Simulation summary

Within PBEsol, Al₂Ga₅As₄Sb₃ (R3m, #160) (biaxial ε∥ = -1.5%, (101̄0) plane) (remark: without LO-TO splitting) is found to have an ω_max(Γ) of 370 1/cm.
Ni₂CoFe (P4/mmm, #123) (biaxial ε∥ = +2%, (001) plane) was studied in MACE-MPA-0 (machine-learned potential) (remark: without LO-TO splitting), where its ω_max(Γ) equals 239 1/cm.
Within SevenNet-l3i5 (machine-learned potential), PdKRb₂Cl₅F (Cm, #8) (remark: without LO-TO splitting) is found to have an ω_max(Γ) of 412 1/cm.
Within PBEsol, V₅Ta (P3̄m1, #164) (remark: without LO-TO splitting) is found to have an ω_max(Γ) of 265 1/cm.
Within PBEsol, CsAgMgTe2 (I-4m2) (+3% uniaxial strain along [100]) (remark: without LO-TO splitting) is found to have an ω_max(Γ) of 248 1/cm.
Within PET-OMAD-S (machine-learned potential), Al₂Cu₂Zn₂ZrHf (P4̄m2, #115) (remark: without LO-TO splitting) is found to have an ω_max(Γ) of 272 1/cm.
Within PBEsol, Hf₂La₂O₇ (Fd3̄m, #227) (at the lattice parameters of Lu₂Hf₂O₇) (remark: without LO-TO splitting) is found to have an ω_max(Γ) of 843 1/cm. As measured, unstrained Hf2La2O7 (pyrochlore, Fd-3m) has a highest zone-centre phonon of 755 cm⁻¹ (powder, highest Raman-active mode, F2g, Raman spectroscopy).
Zn₂CdS₂Se (C222, #21) ((001) plane strained biaxially by +1.5%, remaining dimensions unchanged) was studied in PET-MAD-S 1.6 (machine-learned potential) (remark: without LO-TO splitting), where its ω_max(Γ) equals 306 1/cm.
TaLaC₂ (R3̄m, #166) was studied in PBEsol (remark: without LO-TO splitting), where its ω_max(Γ) equals 625 1/cm.
Within r2SCAN, NiS2 (Pnnm) (remark: without LO-TO splitting) is found to have an ω_max(Γ) of 440 1/cm. Experimentally, NiS2 (Pa-3) has a highest zone-centre phonon of 490 cm⁻¹ (Raman).
Cd₃Pd₂ (P3̄m1, #164) was studied in HSE06 (remark: without LO-TO splitting), where its ω_max(Γ) equals 173 1/cm.
Within PBEsol, Sr₃N₂ (P3̄m1, #164) (remark: without LO-TO splitting) is found to have an ω_max(Γ) of 395 1/cm.